Calculated properties

DFT-HSE06 predicts that monoclinic Cs2TeO2F4 (space group C2/m) has a formation energy of -2.1 eV per atom.

DFT-r2SCAN gives monoclinic Pd3NiSr4Se8 (space group C2/m) (remark: doubtful: the gap is so narrow that the bands may be inverted) a mean electron effective mass of 0.54 electron masses.

DFT-r2SCAN gives a (11-20) slab of trigonal Eu2H3Br (space group P-3m1) (5.9 Å slab) an ionization potential of 1.9 eV.

MACE-MPA-0 (machine-learned potential) predicts that a neutral Se vacancy (site 5 of 5) in Hf3Sn2Se5Te5 (space group P1) (30-atom cell, from the pure elements) (remark: doubtful: it includes the strain energy of another functional's geometry) has a formation energy of 2.8 eV.

r2SCAN+D4 predicts that a (100) slab of tetragonal BaAl2S4 (barium aluminum sulfide) (space group I422) (15.3 Å slab) has a surface energy of 0.3 J/m².

DFT-r2SCAN predicts that a neutral Se vacancy (V_Se) in tetragonal CuAlSe2 (copper aluminum selenide) (space group P42/m) (32 atoms/cell) has a mean outward shift of the defect site's first shell of neighbours of -0.177 Å and a largest shift of a host atom of 0.756 Å.

DFT-PBEsol predicts that the (100) surface of TaPt2Pd (space group Pmmn) (13.6 Å film) has a surface energy of 2.2 J/m².

TASK gives A-type gadolinium sesquioxide a largest spin moment on one atom of 6.746 μB.

r2SCAN+D3(BJ) predicts that AgSb2F12 (space group P-1) has a lattice constant a of 5.078 Å, a lattice constant b of 5.429 Å, a lattice constant c of 8.605 Å, a density of 4.562 g/cm³, a mean distance to the nearest neighbour of 1.912 Å and a mean spacing of the layers of 8.327 Å. Measurements on it find a = 5.224, b = 5.467, c = 8.779 Å (single crystal, single-crystal X-ray diffraction, on the paper's own axes).

DFT-r2SCAN gives a neutral As vacancy (V_As) (site 4 of 4) in triclinic Pd4MgAs2 (space group P1) (28-atom supercell, elemental reference states) a formation energy of 0.8 eV.

HSE12 gives a (001) slab of tetragonal PbLa (space group I41/amd) (16.6 Å slab) (remark: doubtful: it includes the strain energy of another functional's geometry) a surface energy of 0.5 J/m².

HISS gives a (110) film of TaPt5 (about 14 Å thick ({311} on the underlying cubic axes), with Ni for the outermost Pt) a work function of 4.9 eV.